Crystal & Symmetry & System & Functional & Remark & Theoretical E$_{g}$ [eV] & lab value \\
\hline
YbMn$_{2}$Sn$_{2}$ & #139 & - & PBEsol & not the ground state; 4f levels left out & 0.00 & - \\
HgSnS & #63 & at 1 GPa & MS-B86bl & - & 0.00 & - \\
HfWCSi & R3m & at 20 GPa & PBEsol & - & 0.00 & - \\
YNi$_{2}$B$_{2}$ & #70 & -1% uniaxial strain along [001] & PBEsol & - & 0.00 & - \\
BaSrSeTe & #160 & - & PBEsol & - & 1.52 & - \\
Cu$_{3}$PtZn & #15 & - & HSE06 & - & 0.00 & - \\
ZrPd$_{5}$Zn & #123 & - & SG4 & - & 0.00 & - \\
ordered Mg$_{0.5}$Hg$_{0.5}$Se & #1 & - & HSEsol & - & 1.38 & - \\
Ta$_{2}$C$_{3}$ & #63 & - & r2SCAN & - & 0.00 & - \\
Ti2FePdSb2 & I-42d & at 5 GPa & EV93 & - & 0.79 & - \\
PbFe2Cl6 & P-31m & on the lattice of PbMn2Cl6 & r2SCAN & - & 0.00 & - \\
lanthanum oxyorthosilicate & #15 & +3% biaxial strain in the (001) plane & HSE12s & - & 5.76 & La2SiO5 (P21/c): optical gap = 4.94 eV (undoped, indirect-allowed Tauc plot, diffuse reflectance) \\
NbRu$_{4}$Al$_{3}$ & #141 & - & HSE06 & - & 0.00 & - \\
V$_{2}$MoTe$_{6}$ & #12 & - & r2SCAN+rVV10 & - & 0.00 & - \\
WGeO$_{4}$ & #52 & +2% biaxial strain in the (001) plane & sX-LDA & - & 1.66 & - \\
La2Ru3CoPb4 & P-4m2 & - & HSE06 & - & 0.00 & - \\
antimony tritelluride & #42 & - & LDA & doubtful: the gap is so narrow that the bands may be crossed or inverted & 0.04 & Sb2Te3 (phase not stated): band gap = 0.3 eV (thermal gap, slowly crystallized samples; zero gap also reported) \\
Li$_{4}$Sr$_{4}$Bi$_{3}$Sb & #107 & - & LDA & - & 0.64 & - \\
Mo2O2ICl7 & P1 & at 0.5 GPa & HLE17 & - & 0.56 & - \\
chalcopyrite zinc germanium arsenide & - & at 2 GPa & r2SCAN & - & 0.76 & ZnGeAs2 (I-42d) at ambient pressure: band gap = 1.16 eV (thermal gap, extrapolated to 0 K, conductivity) \\
keatite (silicon dioxide) & #96 & -4.5% uniaxial strain along [110] & HSE06 & - & 7.51 & unstrained SiO2 (quartz, P3121): band gap = 9.0 eV (approximate) \\
alpha-bismuth trioxide & #14 & -2% uniaxial strain along [100] & evGW0@r2SCAN & - & 3.33 & unstrained Bi2O3 (α, monoclinic, P21/c): band gap = 2.8 eV \\
Ca$_{2}$IrGaO$_{6}$ & #12 & - & OFR2 & - & 0.00 & - \\
KClF$_{6}$ & #166 & - & SCAN & - & 3.55 & - \\
MgZnPbVO$_{6}$ & #146 & - & r2SCAN+rVV10 & - & 0.00 & - \\
SrCu$_{2}$O$_{3}$ & #59 & at 10 GPa & OFR2 & - & 0.00 & - \\
CuPd5Cd2 & I4/mmm & - & WC & - & 0.00 & - \\
NbRuFeIn & F-43m & - & HSE12s & - & 1.16 & - \\
Cr$_{5}$Ir & #123 & - & PBEsol+DMFT & - & 0.00 & - \\
zinc antimonate & #5 & on the lattice of ZnV2O6 & HSE06 & doubtful: the cells may differ in a second way, such as a distortion that only some of them made, so their differences needn't come from the stated change & 1.94 & unstrained ZnSb2O6 (P42/mnm): band gap = 3.31 eV (single crystal, 295 K, UV-vis absorption edge) \\
RbNbS$_{3}$ & #38 & on the lattice of KNbS3 & HSE06 & - & 0.46 & - \\
AlGeNO$_{2}$ & #74 & - & HSE06 & - & 0.88 & - \\